Simulation summary

1. Fe [Fm-3m]: AM05 (remark: doubtful) maximum spin magnetic moment on a single atom 0.341 μB; vs experiment: Fe (γ, Fm-3m): ordered moment 0.7 μB (for Fe, neutron diffraction)
2. 2H delafossite copper(I) gallium oxide: AM05 mean atomic volume 11.0 Å^3/atom; vs experiment: CuGaO2 (R-3m): volume 11.32 Å³/atom (diffraction)